Computed values

formula  symmetry  experiment  method  cell volume per atom [Å³/atom]
Cu2MgSnTe4  I-42m  -  optB86b-vdW  30.1
Sc2V2O7  C2/m  -  r2SCAN+U  12.7
Cu2InGaS4  I-4  -  r2SCAN+rVV10  19.6
Ag6VF12  R-3  -  r2SCAN  15.0
LiScSn2  Cmcm  -  r2SCAN  22.1
Ba3Br4Cl2  P1  -  r2SCAN  32.6
rock-salt calcium telluride  -  volume = 31.93 Å³/atom (diffraction)  r2SCAN+rVV10  32.0
NaY(PO4)F  C2/m  -  r2SCAN  12.0
Cu2ZnSnSe2S2  Fmm2  -  r2SCAN  21.4
TlAuS2  P4/mbm  -  r2SCAN  25.2
Tb11Au4In9  Cmmm  -  r2SCAN  25.2
HfZr3  P6/mmm  -  r2SCAN  22.8